compound	space group	experiment	functional	shear modulus G [GPa]	elastic modulus (E) [GPa]
2H-LiTaS$_2$	P6$_3$/mmc, hexagonal	-	r²SCAN	65.2	158
TiIr$_2$Sn$_2$	P$\bar{3}$m1, trigonal	-	r²SCAN	71	188
CsRbSe	Pnma, orthorhombic	-	r2SCAN+rVV10	7	19
NbBO4	I41/amd	-	r²SCAN	157.9	399
KZnBi$_2$	I4/mmm, tetragonal	-	r2SCAN+rVV10	13	34
quadruple perovskite YCu$_3$Co$_4$O$_{12}$	-	-	r²SCAN	134	343
TaRuB	Pmma, orthorhombic	-	PBE	147.6	379
YNiBC	P4/nmm, tetragonal	-	r²SCAN	94	238
Mo$_2$C	Pnnm, orthorhombic	Mo2C (Pbcn): shear modulus 139 GPa (ultrasonic pulse-echo); Mo2C (β, hcp, P63/mmc): Young's modulus 533 GPa	PBE	153	391
Lu2O3	R-3c	Lu2O3 (Ia-3): Young's modulus 200 GPa (ceramic); Lu2O3 (Mn2O3 type, Ia-3): shear modulus 69.31 GPa (polycrystal, 293 K, 96% dense, resonance)	PBE	71	183
TaVOs	I4mm, tetragonal	-	r²SCAN	120	315
Nb$_2$N$_3$	Pnma, orthorhombic	-	PBE	115	307